Calculated properties

formula	space group	system	expt.	method	remark	calculated E_g (direct) [eV]
2H-tungsten ditelluride	-	freestanding sheet, 2 layers	-	HSE06@PBE	-	1.449
tetragonal Mg3H2Cl4(1 0 0) slab	I4/mmm, no. 139	7.3 Å film	-	PBE+D3	-	4.473
antifluorite Mg2Sn	Fm-3m	-	smallest direct gap 1.2 eV	r²SCAN+rVV10	doubtful: the gap is so narrow that the bands may be crossed or inverted	1.893
AlN	F-43m	(110) surface, 6.2 Å film	AlN (F-43m): smallest direct gap 5.93 eV (film, spectroscopic ellipsometry)	HSE06@PBE	-	3.997